## ZnPb4Se5 [I4/mmm]
PET-OMat-S (machine-learned potential) results
bulk modulus: 26 GPa

## Ni [I4/mmm]
LDA results
magnetic moment: 0.53 μB per atom
experiment: Ni (fcc, Fm-3m): saturation moment per atom 0.61 μB (0 K)

## ZnGeO2 [Cmc21]
SevenNet-l3i5 (machine-learned potential) results
formation energy: -1.11 eV per atom

## AlScN2 [P4/mmm]
GW (G0W0@PBE) results
theoretical band gap: 1.74 eV

## gamma-CuTi-type AgZr
GGA-PBEsol results
bulk modulus: 122 GPa

## WRuCN [P-6m2], pressure: 12 GPa
GGA-PBE results
density of states within about 0.2 eV of the Fermi level: 0.626 states/eV per atom

## MgOsYLu [F-43m], ε = +1.6% along [110], all other strain components zero
revPBE results
density of states within about 0.2 eV of the Fermi level: 0.607 states/eV per atom
mean Fermi velocity: 4.486 10⁵ m/s

## YScAlN3 [Amm2], at 8 GPa
PBE0 results
theoretical band gap: 2.17 eV

## CuZn2GaS4 [I-42m], +2% uniaxial strain along [001], other dimensions held
PBE+rVV10L results
hole mass (harmonic mean over directions): 0.430 m_e

## W3Nb3C2N4 [Cm], (001)-plane biaxial strain: +1.5%
GGA-PBE results
volume: 10.8 Å³ per atom

## BaAl4 [I4/mmm], +3% biaxial strain in the (001) plane
LDA results
lattice constant a: 4.611 Å
lattice constant c: 10.92 Å
density: 3.508 g/cm³
mean distance to the nearest neighbour: 2.837 Å
shortest distance from Ba to its first shell of neighbours: 3.516 Å
longest distance from Ba to its first shell of neighbours: 3.573 Å
experiment: unstrained BaAl4 (BaAl4 type, I4/mmm): a = 4.57, c = 11.25 Å; unstrained BaAl4 (I4/mmm): density 3.54 g/cm³ (X-ray density)

## MoW2Si6 [C222], +3% equibiaxial strain in (001), other strain components zero
CHGNet 0.3.0 (machine-learned potential) results
remark: without LO-TO splitting
highest zone-center phonon: 285 cm⁻¹

## ZnSnO2 [P4mm]
r2SCAN+D3(BJ) results
formation energy: -1.26 eV per atom

## WTaN2 [P3m1], +3% equibiaxial strain in (11-20), other strain components zero
GGA-PBE results
theoretical band gap: 0.00 eV

## γ-GeTe [Pnma], (001)-plane biaxial strain: +2%
rev-vdW-DF2 results
volume: 27.9 Å³ per atom
experiment: unstrained GeTe (Fm-3m): volume 26.81 Å³/atom (diffraction)

## Al4W [Cm], (010)-plane biaxial strain: -0.5%
GGA-PBE results
lattice constant a: 5.252 Å
lattice constant b: 17.87 Å
lattice constant c: 5.217 Å
density: 6.028 g/cm³
mean distance to the nearest neighbour: 2.622 Å
shortest distance from W to its first shell of neighbours: 2.548 Å
experiment: unstrained Al4W (Cm): density 6.04 g/cm³ (X-ray)

## NaNb4O5F [P4/mmm]
optB88-vdW results
volume: 13.1 Å³ per atom

## Hg3MgSe4 [Pm]
SevenNet-0+D3(BJ) (machine-learned potential) results
remark: without LO-TO splitting
highest zone-center phonon: 271 cm⁻¹

## CdZn2Mg3S3Se3 [P31m]
r2SCAN+D4 results
static dielectric constant: 7.8

## Zn10CdCa [P6/mmm], +3.6% strain applied along the [11-20] axis
r²SCAN results
lattice constant c: 8.405 Å
density: 6.627 g/cm³
mean distance to the nearest neighbour: 2.639 Å
shortest distance from Ca to its first shell of neighbours: 3.008 Å
longest distance from Ca to its first shell of neighbours: 3.467 Å
mean transverse strain: -1.528 %

## Al2In2S5O [C2], +1% strain applied along the [100] axis
GGA-PBE results
hole mass (harmonic mean over directions): 1.093 m_e

## Cr2PSb [P-6m2], cell parameters taken from Cr2PAs
LDA results
density of states within about 0.2 eV of the Fermi level: 0.613 states/eV per atom
mean Fermi velocity: 2.742 10⁵ m/s
spin polarisation near the Fermi level: 35.56 %
largest spin moment on one atom: 2.072 μB

## YAgTe2 [P-421m]
GGA-PBEsol results
lowest optical phonon at the zone centre (negative if imaginary): 45.62 cm⁻¹

## WP [P-6m2], -1% uniaxial strain along [11-20]
rVV10 results
theoretical band gap: 0.00 eV
experiment: unstrained WP (Pnma): band gap 0 eV (a metal, no gap)

## monoclinic Li2CO3
GGA-PBEsol results
theoretical band gap: 5.01 eV
experiment: optical gap 7.5 eV (roughly, between 7.1 and 7.6 eV by the onset's assumed shape, at 295 K, by reflection electron energy loss spectroscopy)

## BiTlTe2 [R-3m]
GGA-PBEsol results
lowest optical phonon at the zone centre (negative if imaginary): 53.97 cm⁻¹

## Hg2SeTe [C2/m], cell parameters taken from Pb2SeTe
LDA results
density of states within about 0.2 eV of the Fermi level: 0.320 states/eV per atom

## CoAl5 [P4/mmm]
GGA-PBE results
density: 3.616 g/cm³
mean distance to the nearest neighbour: 2.639 Å
lattice constant a: 2.802 Å
lattice constant c: 11.34 Å
mean distance from the Co site to its 12 nearest neighbours: 2.585 Å

## Bi2Te3 [R-3m]
PBE+D3(BJ) results
density: 7.908 g/cm³
mean distance to the nearest neighbour: 3.104 Å
lattice constant a: 4.387 Å
lattice constant c: 30.26 Å
mean distance from the Te site to its first shell of neighbours: 3.156 Å
experiment: density 7.859 g/cm³ (hexagonal, 298 K), a = 4.383, c = 30.487 Å (293 K, maximum-melting composition, slightly Bi-rich)

## MgCr2O4 [I41/amd]
rigid-ion Morse (force field) results
remark: doubtful
volume: 10.6 Å³ per atom
experiment: volume 10.31 Å³/atom (diffraction)

## Fe2Co3Ni3 [Pmc21]
EAM (force field) results
volume: 11.2 Å³ per atom

## AlIn3NSb3 [Pmm2]
GGA-PBE results
longest distance from In to its first shell of neighbours: 2.829 Å